First-principles data

Calculations on a (10-10) slab of RuRe (P-3m1, no. 164) (thickness t = 4.8 Å) with DFT-PBE yield a work function φ of 4.76 eV. Calculations on a (110) slab of Heusler SnNi2Mn (thickness t = 8.4 Å) with DFT-PBE yield a work function φ of 4.40 eV. Calculations on a sheet of Sn2GeS2Se4 (Cm) (2 layers) with r²SCAN+D3(BJ) (remark: doubtful) yield an electron affinity (EA) of 5.41 eV. Calculations on the (010) surface of Au3Ag (C2/m) (4.3 Å film) with PW91 (remark: doubtful) yield an electronic DOS in a window of about ±0.2 eV centered on the Fermi energy of 0.418 states/eV per atom. Calculations on AlGaInBP4 (Cm, no. 8) with vdW-DF-cx (remark: doubtful: it includes the strain energy of another functional's geometry) yield a formation enthalpy of -0.21 eV per atom. With SCAN, we obtain for Pb on the Ga site in AlGaInN3 (P3m1, no. 156) (1 out of 4) a calculated largest E_g near the Fermi energy of 0.408 eV and a calculated HOMO-LUMO gap of 0.000 eV. With DFT-HSE06, we obtain for KH (Fm-3m, no. 225) a calculated VBM–CBM gap of 4.52 eV. With r²SCAN+D3(BJ), we obtain for a neutral Hf monovacancy in ordered Hf0.5Zr0.5SeTe (P3m1, no. 156) (relative to the pure elements, supercell of 24 atoms) (remark: doubtful: the cell, or its vacuum, may be too small for this result) an E_form of 5.24 eV. With DFT-PBE, we obtain for CoZrH3 (Cmcm, no. 63) a lattice parameter along the a axis of 3.533 Å, a lattice constant b of 10.38 Å, a lattice constant c of 4.321 Å, a crystal density of 6.418 g cm⁻³, an average nearest-neighbor distance of 1.748 Å and a separation of the closest pair of atoms of 1.613 Å. As measured, it has a = 3.527, b = 10.463, c = 4.343 Å (powder, 298 K, diffraction, on the paper's own axes) and a density of 6.5 g/cm³. Calculations on a neutral Sb monovacancy in PtSrSb (P-6m2, no. 187) (+0.75% biaxial strain in the (0001) plane of the ordered structure, 24-atom supercell) with DFT-r2SCAN yield an electronic DOS in a window of about ±0.4 eV centered on the Fermi energy of 0.490 states/eV per atom. Calculations on a (11-20) slab of NiAs-type CrTe (P6_3/mmc, no. 194) (thickness t = 8.1 Å) with SevenNet-0 (machine-learned potential) yield a γ_surf of 0.49 J/m2. Calculations on Te on the As site (next to 1 B) in Al2BAs3 (P3m1, no. 156) (1 out of 12) with PBE+D3(BJ) yield a calculated largest E_g near the Fermi energy of 0.421 eV and a calculated HOMO-LUMO gap of 0.000 eV.